{"formula": "NiMn", "sg": "R-3m, no. 166", "xc": "DFT (PBEsol)", "net moment [μB/atom]": 0.0}
{"formula": "Fe2Ga", "sg": "Cmmm", "xc": "MS2", "density of states within about 0.4 eV of the Fermi level [states/eV per atom]": 0.517, "largest spin moment on one atom [μB]": 2.229}
{"formula": "V6GaSi", "sg": "Pm-3", "case": "+3% biaxial strain in the (001) plane", "xc": "DFT (PBE)", "volume [Å³/atom]": 14}
{"formula": "Cd3SbAs", "sg": "Cmme, no. 67", "xc": "DFT (PBEsol)", "volume [Å³/atom]": 27}
{"formula": "ScPb2TaO6", "sg": "Pmm2", "xc": "DFT (PBEsol)", "remark": "doubtful", "hole mass (harmonic mean over directions) [m_e]": 0.698}
{"formula": "RuNiPt2", "sg": "P4/mmm", "xc": "r2SCAN meta-GGA", "remark": "doubtful: it includes the strain energy of another functional's geometry", "energy of formation [eV/atom]": 0.1}
{"formula": "TaSSe", "case": "sheet, +4% biaxial strain in its plane", "xc": "DFT (PBE)", "remark": "doubtful", "work function [eV]": 5.8}
{"formula": "GaAl5N6", "sg": "P3m1", "xc": "SevenNet-0 (machine-learned potential)", "energy of formation [eV/atom]": -1.3}
{"formula": "trigonal Te", "sg": "P3121", "xc": "DFT (PBEsol)", "lattice constant a [Å]": 4.304, "lattice constant c [Å]": 5.937, "density [g/cm³]": 6.675, "lab value": "a = 4.45, c = 5.95 Å (hexagonal, helical chains, 295 K), density 6.24 g/cm³ (hexagonal-rhombohedral, 293 K)"}
{"formula": "In3Se2S", "sg": "Cm, no. 8", "xc": "DFT-LDA", "mean electron mass [m_e]": 0.07}
{"formula": "In4Sb3P", "sg": "P-43m, no. 215", "xc": "PET-OMAD-S (machine-learned potential)", "remark": "without LO-TO splitting", "top optical phonon [cm-1]": 277}
{"formula": "Co2GeSi", "sg": "P4/mmm, no. 123", "xc": "SevenNet-l3i5 (machine-learned potential)", "remark": "doubtful: it relaxed to a cell whose proportions differ from the given one's by over 8%", "volume [Å³/atom]": 11}
{"formula": "MnSe2O6", "sg": "P2_1/c, no. 14", "case": "+3% axial strain in the [001] direction", "xc": "DFT (PBEsol)", "net moment [μB/atom]": 0.3}
{"formula": "LaLuAl2O6", "sg": "Pmma, no. 51", "case": "under biaxial strain of -3.6% in the (010) plane", "xc": "DFT (PBE)", "lattice constant a [Å]": 7.251, "lattice constant b [Å]": 5.423, "lattice constant c [Å]": 5.139, "density [g/cm³]": 7.623, "mean distance to the nearest neighbour [Å]": 1.943, "shortest distance from Lu to its first shell of neighbours [Å]": 2.181}
{"formula": "MnNiAl", "sg": "P6_3/mmc, no. 194", "case": "+1% axial strain in the [1-100] direction", "xc": "revPBE", "density of states within about 0.2 eV of the Fermi level [states/eV per atom]": 0.644, "spin polarisation near the Fermi level [%]": -42.47, "largest spin moment on one atom [μB]": 3.012}
{"formula": "GdCo2Al9", "sg": "P6/mmm, no. 191", "xc": "PBE+U", "lattice constant a [Å]": 7.864, "lattice constant c [Å]": 3.819}
{"formula": "TiS2", "sg": "P6_3/mmc, no. 194", "xc": "PBE+D3(BJ)", "bulk modulus [GPa]": 49, "lab value": "TiS2 (P-3m1): bulk modulus 45.9 GPa (by x-ray diffraction under pressure)"}
{"formula": "MoSn2S6", "sg": "R-3", "case": "-1.5% uniaxial strain along [0001]", "xc": "rev-vdW-DF2", "volume [Å³/atom]": 21}
{"formula": "Ge2SiC3", "sg": "Cm, no. 8", "xc": "DFT (PBEsol)", "lattice constant a [Å]": 12.45, "lattice constant b [Å]": 2.780, "lattice constant c [Å]": 4.741, "density [g/cm³]": 4.357, "mean distance to the nearest neighbour [Å]": 1.773, "β of the conventional cell [°]": 103.4}
{"formula": "CuPt-ordered Ga2PAs", "case": "+0.8% axial strain in the [0001] direction", "xc": "DFT (PBE)", "lattice constant a [Å]": 3.972, "lattice constant c [Å]": 19.65, "density [g/cm³]": 4.553, "mean distance to the nearest neighbour [Å]": 2.417, "shortest distance from Ga to its first shell of neighbours [Å]": 2.396, "longest distance from Ga to its first shell of neighbours [Å]": 2.497}
{"formula": "PtS2", "case": "sheet", "xc": "DFT-LDA", "lowest optical phonon at the zone centre (negative if imaginary) [cm⁻¹]": 305.5}
{"formula": "CaMnS3", "sg": "P63mc", "xc": "DFT (PBE)", "net moment [μB/atom]": 0.6}
{"formula": "CdPTe3", "sg": "C2/m, no. 12", "xc": "PBEsol+D3(BJ)", "remark": "doubtful: the gap is so narrow that the bands may be inverted", "hole mass (harmonic mean over directions) [m_e]": 0.397}
{"formula": "Ag5BiMnO6", "sg": "P-31c, no. 163", "xc": "PBE+U", "net moment [μB/atom]": 0.0}